Simulation summary

Within HSE, trigonal InBNP (No. 156) (at a pressure of 10 GPa) is found to have a cell volume per atom of 13 A^3/atom.

Within SOGGA, NaTl-type LiAl is found to have a cell volume per atom of 16 A^3/atom.

cubic NbRu₂Al (No. 225) (uniaxial strain ∥ [111]: +1.5%) was studied in SevenNet-0 (machine-learned potential), where its cell volume per atom equals 15 A^3/atom. Experiment gives unstrained NbRu2Al (Fm-3m) a volume of 14.43 Å³/atom (diffraction).

monoclinic HgPtCl₆ (No. 12) was studied in r2SCAN+D3(BJ), where its cell volume per atom equals 25 A^3/atom.

Within GFN1-xTB (tight binding), tetragonal CGe₃ (No. 115) is found to have a cell volume per atom of 18 A^3/atom.

Within AM05, tetragonal YCoNiB₂ (No. 119) is found to have a cell volume per atom of 11 A^3/atom.

tetragonal TiAgGa₂ (No. 123) was studied in GGA-PBEsol, where its cell volume per atom equals 16 A^3/atom.

Within SevenNet-l3i5 (machine-learned potential), InAlSe2 (Cc) is found to have a cell volume per atom of 28 A^3/atom.

tetragonal MgAg₆Al (No. 123) was studied in PET-MAD-S 1.6 (machine-learned potential), where its cell volume per atom equals 17 A^3/atom.

Within PET-OMat-S (machine-learned potential), tetragonal MgCu₂GeTe₄ (No. 121) (at a pressure of 4 GPa) is found to have a cell volume per atom of 27 A^3/atom.

Within PET-OMat-S (machine-learned potential), Nb2Rh2In (I4/mmm) is found to have a cell volume per atom of 17 A^3/atom.

rhombohedral CsKIn₂Cl₆ (No. 146) was studied in PBEsol+D3, where its cell volume per atom equals 30 A^3/atom.

Within SCAN, cubic TiNH (No. 216) is found to have a cell volume per atom of 8 A^3/atom.

Within GGA-PBEsol, tetragonal Pb₄Bi₂O (No. 139) is found to have a cell volume per atom of 29 A^3/atom.

Within EAM (force field), CoNiAl5 (Cm) is found to have a cell volume per atom of 15 A^3/atom.

Sc2HfCu (P4/mmm) was studied in r²SCAN, where its cell volume per atom equals 20 A^3/atom.